Calculated properties

[revPBE] WReO6 (space group P4/mmm): computed energy band gap = 0.0 eV
[PBEsol] BaCd2P2 (space group P-3m1), -0.5% biaxial strain in the (11-20) plane (remark: doubtful): effective mass of electrons = 0.14 m₀
[PBEsol] CoZr3Ni2Si3 (space group P3m1): DOS within ~0.2 eV of EF = 0.570 states/eV per atom
[HSE06@PBE] Mg2CdZnO4 (space group P4/mmm), ε_[110] = -1%, uniaxial: computed energy band gap = 1.7 eV
[PBE] Zn2Sc2O5 (space group P63/mmc), (11-20)-plane biaxial strain: -1.5%: E(ε) − E(0) = 3.854 meV atom⁻¹, average in-plane stress (σxx + σyy)/2 (tensile > 0) = -3.084 GPa
[PET-MAD-S 1.6 (machine-learned potential)] TaPtGe (space group P4/nmm): mean atomic volume = 17 A^3/atom
[PBEsol] Cu2OSe (space group R-3m): enthalpy of formation = -0.3 eV/atom
[PBEsol] TiAlN2 (space group P4/mmm): mean atomic volume = 9 A^3/atom
[SCAN] Pd4GeTi (space group P-6m2), pressure: 3 GPa: DOS within ~0.2 eV of EF = 0.663 states/eV per atom
[HSE06] InGaSSe, isolated sheet: computed energy band gap = 2.2 eV
[PBEsol] NbCr2CN2 (space group P3m1), on the lattice of NbW2CN2 (remark: doubtful): computed energy band gap = 0.0 eV
[PBEsol] CsLaMoO5 (space group P4/nmm): bulk modulus K = 38 GPa
[HSE06] AlBN2 (space group P-6m2): computed smallest direct gap = 3.706 eV
[LDA] MnNi2Sb (space group P63/mmc) (remark: doubtful: it includes the strain energy of another functional's geometry): enthalpy of formation = 0.0 eV/atom
[revTPSS] SnWO5 (space group Cm): computed energy band gap = 2.3 eV
[PBEsol] C15 ZrMo2: mean atomic volume = 18 A^3/atom [expt.: volume = 18.15 Å³/atom (diffraction)]
[PBE] CuSnTeSe (space group R3m): theoretical density = 6.851 g/cm3, mean nearest-neighbor separation = 2.780 Å, lattice constant a = 4.067 Å, cell parameter along the c axis = 19.73 Å, average Cu-site bond length (6 nearest neighbors) = 2.742 Å
[PBEsol] Sr3Bi2O8 (space group R-3m): enthalpy of formation = -1.8 eV/atom
[SCAN] antiperovskite La3PbC: DOS within ~0.2 eV of EF = 0.474 states/eV per atom, arithmetic mean of the Voigt and Reuss shear moduli = 43.51 GPa, Young's modulus E in the Hill approximation = 106.4 GPa, c11 = 134.2 GPa, c12 = 28.93 GPa, c44 = 38.29 GPa
[r2SCAN] Na9Ga4 (space group Cmcm): distance from sodium to the furthest atom in its first coordination sphere = 3.934 Å
[PBEsol] Nb4P2O (space group P-6m2): DOS within ~0.2 eV of EF = 0.471 states/eV per atom
[PBE] HfTi3O8 (space group Immm): mean atomic volume = 11 A^3/atom
[PBEsol] Ge3Si (space group P3m1), +0.75% biaxial strain in the (0001) plane: E(ε) − E(0) = 1.352 meV atom⁻¹, average in-plane stress (σxx + σyy)/2 (tensile > 0) = 1.319 GPa
[MACE-MPA-0 (machine-learned potential)] PbSi7 (space group Pm): mean atomic volume = 23 A^3/atom
[r2SCAN] ZrSiO4 (space group P2): theoretical density = 3.262 g/cm3, mean nearest-neighbor separation = 1.713 Å, lattice constant a = 5.886 Å, unit-cell edge length b = 5.555 Å, cell parameter along the c axis = 8.706 Å, β (conventional cell) = 100.4 ° [expt.: ZrSiO4 (zircon (high), I41/amd): density = 4.68 g/cm³]
[PBEsol] PbCl2 (lead chloride), isolated sheet, biaxial in-plane strain ε = +1.5%: mean nearest-neighbor separation = 2.902 Å, vertical distance between the top and bottom atoms = 2.900 Å, shortest Pb–neighbor distance in the first coordination shell = 2.902 Å, distance from lead to the furthest atom in its first coordination sphere = 2.902 Å
[PBEsol] Sc2HfO5 (space group Cmc21), ε_[100] = -1.2%, uniaxial: distance from oxygen to the furthest atom in its first coordination sphere = 2.282 Å, average strain perpendicular to the loading direction = 0.387 %
[PBE] Mn4AuZn3 (space group P4/mmm), ε_[100] = -1%, uniaxial: mean atomic volume = 15 A^3/atom
[PBEsol] anti-CdI2-type tantalum hemicarbide: enthalpy of formation = -0.7 eV/atom [expt.: formation enthalpy = -208.4 kJ/mol, or -0.71985 eV/atom (298.15 K)]
[PET-OMat-S (machine-learned potential)] RhGe (rhodium germanide) (space group P63/mmc): enthalpy of formation = -0.5 eV/atom [expt.: RhGe (Pnma): formation enthalpy = -110 kJ/mol (by direct synthesis calorimetry)]
[PBEsol] wurtzite AlSb (space group P63mc), +1% biaxial strain in the (11-20) plane: strain along the (11-20) plane normal = -0.644 %
[optB88-vdW] ZrTiO4 (space group Cmmm): computed energy band gap = 2.0 eV [expt.: ZrTiO4 (alloy, Pbcn): band gap = 3.65 eV (diffuse reflectance at room temperature)]